{"formula": "LiRh2Sn", "sg": "Fm-3m, cubic", "xc": "GGA-PBE", "mean atomic volume [Å3/atom]": 14.9}
{"formula": "InSbBr6", "sg": "C2, monoclinic", "xc": "a fit to the RPA's screening (on r2SCAN's bands)", "inverse screening length [Å⁻¹]": 1.16}
{"formula": "Mg3Al2O6", "sg": "C2/m, monoclinic", "xc": "HSE", "theoretical direct gap Eg^dir [eV]": 6.96, "volumetric mass density [g/cm^3]": 3.66, "formation energy ΔEcp relative to the most competing phases [meV/atom]": 107}
{"formula": "CoAsO4", "sg": "I4_1md, tetragonal", "xc": "r2SCAN+U", "E_f [eV atom⁻¹]": -1.31}
{"formula": "thallium indium selenide", "sg": "P2/m, monoclinic", "xc": "r2SCAN, of the electrons alone, at long wavelengths", "refractive index n": 3.601, "birefringence": 0.438, "experiment": "TlInSe2 (I4/mcm): refractive index = 2.99 (at 1150 nm, in the basal plane, Sellmeier fit to earlier ellipsometry data)"}
{"formula": "ZrO(OH)2·6H2O", "sg": "Pm, monoclinic", "case": "NM calculation", "xc": "r2SCAN+rVV10", "volumetric mass density [g/cm^3]": 2.00, "cohesive energy of the solid [eV atom⁻¹]": 4.04}
{"formula": "Sc3Sb2S", "sg": "P-3m1", "xc": "r²SCAN", "E_f [eV atom⁻¹]": -1.40}
{"formula": "ReO3-type scandium(III) fluoride", "xc": "HSE", "theoretical direct gap Eg^dir [eV]": 9.33}